First-principles data

[HSE] rutile SnO2 [P42/mnm], -2% uniaxial strain along [001]: atomic volume = 12.0 Å³ per atom; vs measured: unstrained SnO2 (P42/mnm): volume 11.91 Å³/atom (diffraction)